Simulation summary

When a supported Ru_6 cluster on bare m-HfO2(-111) (most stable configuration found, no reaction with the surface) is calculated with r²SCAN+rVV10 (remark: this method missed its lab check; the program warned about an electronic state), the E/atom above the bulk metal is 2.33 eV, the binding energy per atom relative to free atoms (positive = bound) is 4.34 eV, the binding energy relative to separate adsorbed clusters of 4 and 2 atoms (positive if bound) is 3.19 eV and the binding energy relative to separate adsorbed clusters of 3 and 3 atoms (positive if bound) is 3.68 eV.

We ran r²SCAN + Boltzmann transport with a constant mean free path on Mo3Al2C [P4132] (r2SCAN structure) (remark: not checked against measurements) and found that its [ρ(B) − ρ(0)]/ρ(0) (orbital, B ⊥ J, mean of three axes, Bλ = 100 T nm) is 4.1 %, its [ρ(B) − ρ(0)]/ρ(0) (orbital, B ⊥ J, mean of three axes, Bλ = 1000 T nm) is 100 %, its orbital magnetoresistance with field parallel to current (average of three axes, B times mean free path = 100 T nm) is 1.9 % and its orbital magnetoresistance with field parallel to current (average of three axes, B times mean free path = 1000 T nm) is 27 %.

We ran HSE06 on r²SCAN geometries on an O atom (neighbours Ga at 1.99 Å (which has 5 O), Zn at 2.00 Å (4 O), In at 2.27 Å (6 O), In at 2.44 Å (6 O); H at 2.19 Å; 2.2 Å from the defect) at interstitial H (charge 0; as H on metal; nearest metals Zn at 1.7 Å, Ga at 2.2 Å, Ga at 2.7 Å, In at 2.9 Å and Zn at 3.2 Å) in amorphous InGaZnO4 generated with a cooling rate of 3 K/ps (remark: a learned potential made the glass; this form is never the stable one in HSE06) and found that its s contribution to the local spin moment in the PAW sphere is 0.009 electrons and its l = 1 projected spin population in the atom's PAW augmentation sphere is 0.197 electrons.

We ran r²SCAN on the Σ7 (312) twin boundary in B20 CoSi and found that its d_min(Co-Co) is 2.46 Å, its nearest-neighbor Co-Si distance (shortest) is 2.15 Å and its d_min(Si-Si) is 2.30 Å.

We ran r²SCAN + a Boltzmann size-effect model on SrAu5 [P6/mmm] ((10-10) top surface, current in that plane and perpendicular to [0001], single crystal with fully diffuse surfaces) (remark: not checked against measurements; its bulk resistivity comes from a calculation that missed its lab check) and found that its electrical resistivity as a 5 nm thin film at 295 K is 33.9 μΩ cm, its electrical resistivity as a 10 nm thin film at 295 K is 28.7 μΩ cm and its electrical resistivity as a 20 nm thin film at 295 K is 25.7 μΩ cm.

We ran r²SCAN on an O atom (bonded to 3 In and 1 Zn; 2.53 Å from the defect) at interstitial H (charge +1; as a hydroxyl; nearest metals Zn at 2.4 Å, In at 2.5 Å, In at 2.6 Å, In at 2.7 Å and In at 2.7 Å) in amorphous multicomponent oxide with In, Ga and Zn cations in a mole ratio of 4:1:1 (remark: such values missed their lab check; a learned potential made the glass) and found that its ¹⁷O QCC (C_Q) is 3.94 MHz and its EFG asymmetry parameter η is 0.23.

When the gas-phase dissociative ionization e⁻ + Mg(OMe)2 → Mg(OMe)⁺ + OCH3 + 2 e⁻ is calculated with ωB97M-V//ωB97X-D3(BJ) (remark: not checked against measurements), the thermochemical onset at 0 K is 11.33 eV.

When Pd solute in tetragonal titanium trialuminide [I4/mmm] (rich limits from the elemental reference phases or the onset of spontaneous vacancy formation, neglecting secondary compound phases) is calculated with r²SCAN (remark: this method missed its lab check; this route is in doubt), the Ti-rich equilibrium activation enthalpy of diffusion via V_Al, with its most stable site as the zero of energy is 3.04 eV and the equilibrium activation energy Q for diffusion via Al vacancies in the Al-rich limit, measured from its lowest-energy site is 4.79 eV.

When *HCO → *CO + *H over Ru(0001) is calculated with optB88-vdW//rev-vdW-DF2 (remark: not checked against measurements), the energy change of the surface reaction, each species adsorbed on its own is -1.04 eV.

We ran rev-vdW-DF2 on pseudomorphic vanadium on a bare TaC (100) surface (remark: the same calculation in r2SCAN+rVV10 missed its lab check on wetting) and found that its differential formation energy per atom of monolayer 1, unstrained bulk metal reference (wetting if negative) is 0.89 eV, its energy cost per atom of growing monolayer 2 from strain-free bulk metal is -0.62 eV, its energy cost per atom of growing monolayer 3 from strain-free bulk metal is -0.07 eV and its areal energy cost of depositing the first monolayer from the bulk metal (negative if favorable) is 1.44 J m⁻².

We ran HISS on Ga on Si's site in α-quartz SiO2 [P3221] (net spin 2 μB at charge +1 and 1 μB at charge 0, in a metastable form at charge 0) (remark: this method missed its lab check) and found that its ε(+/0) − Ev is 0.71 eV and its donor ionization energy (+/0) is 8.26 eV.

We ran r²SCAN+rVV10 on rescaled rev-vdW-DF2 geometries on a single ruthenium solute atom on a substitutional site 4.4 Å below the (110) surface of molybdenum (remark: the same calculation in rev-vdW-DF2 missed its lab check on pure metals) and found that its substitution energy E_sub (Ru on the Mo site, elemental solid reference states) is 0.62 eV.

When an adlayer of NH3 on Al-terminated γ-TiAl(110) (1.37 nm² cell) is calculated with rev-vdW-DF2, the eΦ at an adsorbate coverage of 0.7 per nm² is 3.58 eV, the mean Bader charge per adsorbate at 0.7 per nm² is -0.06 e, the eΦ at an adsorbate coverage of 2.9 per nm² is 2.22 eV, the mean Bader charge per adsorbate at 2.9 per nm² is -0.11 e, the eΦ at an adsorbate coverage of 4.4 per nm² is 1.94 eV and the mean Bader charge per adsorbate at 4.4 per nm² is -0.16 e.

When S at an interstitial site in cubic copper [Fm-3m] is calculated with LAK + defect scattering theory, the residual resistivity per atomic percent in the dilute limit is 10.1 μΩ cm per at.%.

When the initial uptake of trimethylgallium after the inhibitor (dimethylamino)trimethylsilane (100 Pa; a full layer wherever it stays) on pair of bare Mo(110) and, as its reference, amorphous Al2O3 with 7.2 OH/nm² (gas-phase precursor at a pressure of 10 Pa) is calculated with transition-state theory on optB88-vdW//r²SCAN+rVV10 (no better than guessing on published processes) (remark: r2SCAN+rVV10 missed its lab check on sticking probabilities; first steps on ideal surfaces, not a film's selectivity; one patch of a glass that a learned potential made; the slab has a lower form; this approach missed its lab check on selectivity; uptake on Mo(110) is rough), the log10 of the ratio of the uptake rate on Mo(110) to that on Al2O3 at 150 °C is 8.3.

When the gas-phase reaction AgCp → Ag + Cp is calculated with ωB97M-V//PBE0-D3(BJ) (remark: not checked against measurements), the BDE at 298 K is 152.2 kJ/mol, the ΔGr at 298 K and 1 bar is 115 kJ/mol, the ΔGr at 500 K and 1 bar is 89 kJ/mol and the ΔGr at 700 K and 1 bar is 63 kJ/mol.

We ran PBEsol (partly with r²SCAN force constants) + T-matrix and Boltzmann transport on a Li dopant on an Al site in aluminium arsenide (-2 charge state, 1 × 10²⁰ defects per cm³, excluding phonon scattering by free carriers) (remark: the same calculation in r2SCAN missed its lab check on dopants that give free carriers; the defect's scattering is probably a little low; the change in the bonds probably reaches beyond the atoms calculated) and found that its κL (300 K, defect IFC perturbation only) is 30.1 W/(m·K).

When an O atom (bonded to 1 In and 3 Zn; 2.67 Å from the defect) at an O vacancy holding one H (charge +1; as H on metal; the missing O was bonded to 2 In and 2 Zn; nearest metals Zn at 1.8 Å, Zn at 2.3 Å, In at 2.5 Å, In at 2.6 Å and Zn at 2.8 Å) in amorphous In-Zn oxide (In:Zn = 1:3) is calculated with r²SCAN (remark: such values missed their lab check; a learned potential made the glass; the sign means little, as η is near 1), the ¹⁷O QCC (C_Q) is -2.18 MHz and the EFG asymmetry parameter η is 0.94.

We ran r²SCAN+rVV10 on Co adatom on a free-standing 1H-MoTe2 monolayer with a V_Te2 column vacancy (top and bottom Te of the same column missing) (adsorption configuration, supercell of 61 atoms excluding the adatom) and found that its E_HOMO − E_vac (atom side) is -4.61 eV and its ε_LUMO relative to E_vac on the atom's side is -4.02 eV.

We ran LAK with a full core hole on r²SCAN geometries on an O atom (of a hydroxyl; neighbours Zn at 1.97 Å (which has 4 O), In at 2.13 Å (6 O); H at 0.986 Å; 0.99 Å from the defect) at interstitial H (charge +1; as a hydroxyl; nearest metals Zn at 2.6 Å, In at 2.6 Å, In at 2.8 Å, Zn at 2.8 Å and Ga at 3.0 Å) in amorphous multicomponent oxide with In, Ga and Zn cations in a mole ratio of 1:1:2 (smeared by 1 eV, energy axis anchored to the peak position measured for ZnO) (remark: such values missed their lab check; a learned potential made the glass) and found that its O K-edge absorption onset at a cross section of 0.25 Mb is 532.93 eV, its absorption-weighted mean photon energy ⟨E⟩ at the O K edge from 528 to 548 eV is 539.38 eV, its 1st peak energy in O K-XANES (of 3 peaks) is 536.7 eV, its O K-edge absorption peak energy (2nd of 3 peaks) is 538.8 eV and its O K-edge XANES peak position (peak 3 of 3) is 546.4 eV.

We ran r²SCAN on orthorhombic V3B4 [Immm] and found that its length of lattice vector a is 2.9674 Å, its unit-cell parameter b is 3.0253 Å and its lattice parameter c is 13.152 Å. In experiments on it, a = 2.982, b = 3.06, c = 13.225 Å (295 K, diffraction, on the paper's own axes).

We ran BEEF-vdW on rev-vdW-DF2 geometries on an ordered monolayer of the phosphonic acid C18H39O3P (R-PO(OH)2 → RPO3H* + H*, R = octadecyl, H* on a surface anion) on bare anatase TiO2(101) slab (2.58 molecules/nm², 1 per cell) (remark: not checked against measurements) and found that its ΔE_rxn per molecule (vs uncoated surface + gas, negative if favourable) is -2.90 eV.

We ran r²SCAN ΔSCF on Ga on Si's site next to Sb on Si's site in diamond cubic Si [Fd-3m] (charge 0, atom: Si with 3 Si at 2.34 to 2.35 Å and 1 Ga at 2.36 Å, 2.4 Å from the defect) (remark: such values missed their lab check; one k-point can split like atoms by about 0.3 eV; the frozen core may make Si's shifts 10 to 20% too large) and found that its Si 2p core-level binding energy shift from the defect-free crystal is -0.39 eV, its initial-state contribution to the Si 2p core-level shift relative to the perfect crystal is -0.36 eV and its final-state term of the Si 2p CLS (referenced to the defect-free bulk) is -0.03 eV.

When a single F-for-O substitution in an amorphous oxide with cation composition In:Ga:Zn = 5:1:3 (O site, original bond lengths 1.88 Å (Ga) and 2.16, 2.18, 2.23 Å (In)) is calculated with DD-PBE0 (remark: a learned potential made the glass; not checked against measurements; one site in one model; includes a lasting rearrangement of the glass), the Ec − ε(+/-) is -0.63 eV.